hexagonal zirconium gold carbide (Zr$_2$AuC) (space group P6$_3$/mmc, No. 194)
functional: r2SCAN+SOC
volume per atom: 17.0 Å3/atom

LaSnP2 (space group P4/mmm)
functional: PET-OMAD-S (machine-learned potential)
volume per atom: 24.7 Å3/atom

WMo3S6Te2 (space group P3m1), +2.4% biaxial strain in the (0001) plane
functional: r2SCAN+rVV10
volume per atom: 20.6 Å3/atom

Ti5Cu (space group Cmmm)
functional: PET-OMat-S (machine-learned potential)
volume per atom: 16.2 Å3/atom

tetragonal tantalum germanide (Ta$_2$Ge) (space group I4/mcm, No. 140)
functional: mBEEF
volume per atom: 16.3 Å3/atom

ScCuS2 (space group P3m1)
functional: r2SCAN+D3(BJ)-ATM
volume per atom: 17.9 Å3/atom
measured: volume 18.40 Å³/atom (diffraction)

HfZrMoRh (space group P4mm), at 3 GPa
functional: PET-OMat-S (machine-learned potential)
volume per atom: 17.7 Å3/atom

rhombohedral Hg$_4$ZnS$_4$Se (space group R3m, No. 160)
functional: mBEEF
volume per atom: 25.6 Å3/atom

Zr4Ru (space group I4/m)
functional: PET-MAD-S 1.6 (machine-learned potential)
volume per atom: 20.9 Å3/atom

tetragonal ordered Zr$_4$Al$_{0.5}$In$_{0.5}$ (space group P4/m, No. 83)
functional: DFT-HSE06
volume per atom: 22.3 Å3/atom

Pb5Se4Te (space group R-3m), at 2 GPa
functional: DFT-r2SCAN
volume per atom: 29.4 Å3/atom

MgAu2SiSe4 (space group Pmn21)
functional: r2SCAN+rVV10+SOC
volume per atom: 24.1 Å3/atom

Ti2W (space group I4/mmm), +3% biaxial strain in the (001) plane
functional: vdW-DF2
volume per atom: 17.6 Å3/atom

orthorhombic calcium bismuth antimonide (Ca$_2$BiSb$_2$) (space group Immm, No. 71)
functional: DFT-PBEsol
volume per atom: 29.4 Å3/atom

rhombohedral silver tin antimonide (Ag$_2$SnSb) (space group R3m, No. 160)
functional: DFT-PBEsol
volume per atom: 23.4 Å3/atom

tetragonal intermetallic WRu$_3$Al$_2$ (space group P4/mmm, No. 123)
functional: PET-MAD-S 1.6 (machine-learned potential)
volume per atom: 13.8 Å3/atom

orthorhombic In$_3$Ga$_2$AsSb$_4$ (space group Imm2, No. 44)
functional: PET-MAD-S 1.6 (machine-learned potential)
volume per atom: 31.2 Å3/atom

monoclinic ScGe$_2$GaSeS$_4$ (space group Cm, No. 8)
functional: DFT-PBEsol
volume per atom: 20.2 Å3/atom

Heusler TiRu2Sn (space group Fm-3m)
functional: DFT-r2SCAN
volume per atom: 15.3 Å3/atom

tetragonal cadmium tin telluride (CdSn$_4$Te$_5$) (space group I4/mmm, No. 139)
functional: DFT-PBEsol
volume per atom: 30.2 Å3/atom

hexagonal intermetallic TaAu$_2$ (space group P6$_3$/mmc, No. 194)
functional: PET-OMat-S (machine-learned potential)
volume per atom: 17.9 Å3/atom

tetragonal Ti$_2$FeIr$_2$PdAl$_2$ (space group P$\bar{4}$m2, No. 115), (001)-plane biaxial strain: +2%
functional: DFT-r2SCAN
volume per atom: 14.0 Å3/atom

monoclinic lanthanum gallium selenide (LaGaSe$_2$) (space group P2$_1$, No. 4), 4 GPa
functional: optB88-vdW
volume per atom: 24.3 Å3/atom

Nb11Ni (space group Immm)
functional: DFT-PBEsol
volume per atom: 16.9 Å3/atom